Crystal & Space group & Case & Method & Remark & Top optical phonon [cm⁻¹] & observed \\
\hline
HfPtGe & P-62m & - & GGA-PBEsol & without LO-TO splitting & 250 & - \\
MgPtAl5 & No. 123 & - & GGA-PBEsol & without LO-TO splitting & 328 & - \\
GdOBr (gadolinium oxybromide) & No. 129 & - & r²SCAN & without LO-TO splitting & 624 & - \\
Ti4MoV3C4 & No. 160 & - & GGA-PBEsol & without LO-TO splitting & 742 & - \\
ilmenite-type ZnGeO3 & R-3 & -1.5% biaxial strain in the (11-20) plane & GGA-PBEsol & without LO-TO splitting & 699 & - \\
Sr2Zn2GeSn & P-6m2 & - & optB88-vdW & without LO-TO splitting & 209 & - \\
SrMnF6 & R-3m & - & N12 & without LO-TO splitting & 622 & - \\
Al6SbAs5 & No. 8 & with the lattice vectors of Ga6SbAs5 & PET-MAD-S 1.6 (machine-learned potential) & without LO-TO splitting & 428 & - \\
TiNi2Si2 & No. 139 & - & r²SCAN & without LO-TO splitting & 554 & - \\
Cd2Zn4SOTe4 & No. 5 & - & r²SCAN & without LO-TO splitting & 368 & - \\
B3AlP3As & No. 25 & - & DFT-LDA & without LO-TO splitting & 753 & - \\
BeZn2Se3 & No. 44 & with the lattice vectors of BeZn2S3 & GGA-PBEsol & without LO-TO splitting & 611 & unstrained BeZn2Se3 (alloy, F-43m): highest zone-centre phonon 466 cm⁻¹ (Raman backscattering) \\
NiCuAg3 & No. 8 & at p = 16 GPa & MACE-MPA-0 (machine-learned potential) & without LO-TO splitting & 230 & - \\
CdZrSeO6 & No. 149 & - & r²SCAN & without LO-TO splitting & 690 & - \\
Co3V2O8 (cobalt orthovanadate) & No. 2 & - & r²SCAN & without LO-TO splitting & 868 & - \\
NaRhTe2 & No. 164 & - & GGA-PBEsol & without LO-TO splitting & 206 & - \\